Calculated properties

| Crystal | Symmetry | Case | Method | Remark | Result | experimental value |
|---|---|---|---|---|---|---|
| SrCa2F6 | - | (110) film, about 10 Å thick ({111} on the underlying cubic axes), with Br for the outermost F | PBE | - | average nearest-neighbor distance 2.518 angstrom; thickness t measured between outermost atomic centres 10.13 angstrom; first-neighbor distance from a substitutional site to the film's host atoms 2.864 angstrom | - |
| Li2 Mn1 N2 | P-3m1 | C$_{\mathrm{N}}$, with 4.17% carbon | HSE06 | - | calculated widest gap in the density of states around E$_F$ 1.272 eV; calculated energy gap between occupied and unoccupied states 0.494 eV; net spin magnetic moment per cell 35 Bohr magnetons; maximum spin magnetic moment on a single atom 3.164 Bohr magnetons | - |
| K1 Nb1 O6 P1 Sr1 | F-43m | H$_{\mathrm{i}}^{0}$, 40-atom supercell | PBEsol | - | density of states N(E) averaged over approximately E$_F$ ± 0.4 eV 0.315 states/eV per atom | - |
| ordered Ba$_{0.5}$Sr$_{0.5}$AlAs | Pm | V$_{\mathrm{Al}}^{0}$ (site 1 of 2), supercell size: 24 atoms, reference: pure elements | PET-MAD-S 1.6 (machine-learned potential) | - | formation energy E$_f$ -0.18 eV | - |
| Ag1 Au2 | Immm | - | PBE | - | density of states N(E) averaged over approximately E$_F$ ± 0.4 eV 0.257 states/eV per atom | - |
| Se2 Ti1 | - | Sc$_{\mathrm{Ti}}$ in a sheet, with 25% scandium | r2SCAN | - | thickness t measured between outermost atomic centres 3.103 angstrom; mean dopant-site bond length (CN = 6) 2.658 angstrom; relative change in area per atom 2.030 % | - |
| C1 Hf1 N3 Zr3 | Amm2 | Pb$_{\mathrm{Hf}}$, 1 out of 4 | r2SCAN | - | density of states N(E) averaged over approximately E$_F$ ± 0.4 eV 0.263 states/eV per atom | - |
| monoclinic InSe | - | two-dimensional (2D) nanosheet, number of layers: 2 | LDA | - | electron affinity (EA) 4.13 eV | InSe (layered, R3m): electron affinity 4.45 eV (few layers) |
| rock-salt HfN | Fm-3m | neutral Hf vacancy, 32-atom cell, N-rich | MACE-MPA-0 (machine-learned potential) | - | formation energy E$_f$ -1.72 eV | - |
| (11-20) As1 In3 P2 surface | P3m1 | film thickness 4.2 Å | HSE06 | - | calculated E$_g$ (direct) 2.516 eV | - |
| Mg5 Zn1 | P2/m | Ag$_{\mathrm{Zn}}$, 1 out of 4 | WC | doubtful: it includes the strain energy of another functional's geometry | substitution energy E$_{sub}$ -0.51 eV | - |
| Mg3S2Se | P3m1 | - | PBE0@PBE | - | calculated widest gap in the density of states around E$_F$ 4.561 eV; calculated energy gap between occupied and unoccupied states 4.561 eV | - |
| InGaAlP3 | Cm | under +1.6% of biaxial strain in the (100) plane (on the ordered crystal's own axes) | HSE06 | - | calculated widest gap in the density of states around E$_F$ 2.208 eV; calculated energy gap between occupied and unoccupied states 2.208 eV | - |
| Hf2TiN3 | P-3m1 | neutral Ti vacancy, 48-atom cell, from the pure elements | PBE | - | formation energy E$_f$ 3.00 eV | - |
| GeSnO4 | C2 | - | LAK | doubtful: it includes the strain energy of another functional's geometry | E$_f$ -1.66 eV per atom | - |
| C1 Nb3 P2 | R32 | - | RPBE | doubtful | density of states N(E) averaged over approximately E$_F$ ± 0.4 eV 0.606 states/eV per atom | - |
| CsCl-type SiCo | Pm-3m | (110) surface, 9.8 Å film | PBEsol | doubtful: it includes the strain energy of another functional's geometry | surface formation energy 1.24 J m⁻² | - |
| Al2NP | P3m1 | (11-20) surface, 6.9 Å film | PBEsol+D3(BJ) | doubtful: it includes the strain energy of another functional's geometry | surface formation energy 0.80 J m⁻² | - |
| Nb1 Se4 W1 | Cm | two-dimensional (2D) nanosheet, 1L nanosheet | PBE | doubtful: it includes the strain energy of another functional's geometry | E$_f$ -0.68 eV per atom | - |
| (110) cubic BAs surface | - | film thickness 5.1 Å | HSE06 | - | calculated bandgap 0.00 eV | BAs (cubic, F-43m): band gap 2.1 eV (single crystal, (110) face, approximate, interior of cleaved surface, p-type, possible tip-induced band bending, scanning tunnelling spectroscopy) |
| MgZnCl4 | - | Cu substituting for Zn in a sheet, 25% Cu | PBE | - | calculated widest gap in the density of states around E$_F$ 3.347 eV; calculated energy gap between occupied and unoccupied states 0.550 eV | - |
| CdZnS2 | P3m1 | (11-20) surface, 7.9 Å film | HSE03 | - | ionisation energy 6.67 eV | - |
| ZnGa$_2$O$_4$ spinel | - | V$_{\mathrm{O}}^{0}$, supercell size: 28 atoms, reference: pure elements | PBEsol | - | formation energy E$_f$ 4.98 eV | - |
| AgNiAl | I4mm | (110) surface, 4.2 Å film | PBE | - | average nearest-neighbor distance 2.457 angstrom; extent of the slab's atomic coordinates along the surface normal 2.373 angstrom; closest atom–atom distance 2.346 angstrom | - |
| rutile SnO2 | P42/mnm | under +3% of biaxial strain in the (001) plane | LDA | - | a-axis length 4.872 angstrom; length of lattice vector c 3.137 angstrom | unstrained SnO2 (cassiterite, P42/mnm): a = 4.718, c = 3.161 Å |
| H2CrO2 | Cmc21 | sheet, 1 layer | r2SCAN+rVV10 | not the ground state | cleaving energy 0.86 J m⁻² | - |
| ordered Mg$_{0.5}$Zn$_{0.5}$O | Cmmm | In$_{\mathrm{Zn}}$, +1.6% biaxial strain in the (001) plane ({001} in the parent tetragonal cell), 1/8 doping | PBE | - | a-axis length 7.994 angstrom; cell parameter along the b axis 8.017 angstrom; length of lattice vector c 3.308 angstrom; mean dopant-site bond length (CN = 4) 2.123 angstrom; relative change in mean atomic volume 1.673 % | - |
| AgCu2Al3O6 | C2/m | - | MACE-MPA-0 (machine-learned potential) | - | minimum optical phonon frequency ω$_{min}$ at the Γ point (imaginary modes negative) 78.50 cm-1 | - |
| (11-20) 6R-CaSi$_2$ surface | R-3m | film thickness 7.7 Å | r2SCAN+rVV10 | - | calculated bandgap 0.00 eV | bulk CaSi2 (6-layer polytype, R-3m): band gap 0 eV (metallic, no gap) |
| BaMn2P2 | I4/mmm | (101) surface, 7.2 Å film | PBEsol | - | surface formation energy 1.36 J m⁻² | - |
| Bi1 Fe1 O6 Pb1 Ti1 | Imm2 | - | r2SCAN | - | a-axis length 5.386 angstrom; cell parameter along the b axis 5.397 angstrom; length of lattice vector c 9.170 angstrom; volumetric mass density 7.673 g/cm^3; average nearest-neighbor distance 1.980 angstrom; average distance from Ti to its 5 nearest neighbors 1.925 angstrom | - |
| RbF | Fm-3m | (001) surface, 8.2 Å film | PBEsol | doubtful: it includes the strain energy of another functional's geometry | surface formation energy 0.21 J m⁻² | - |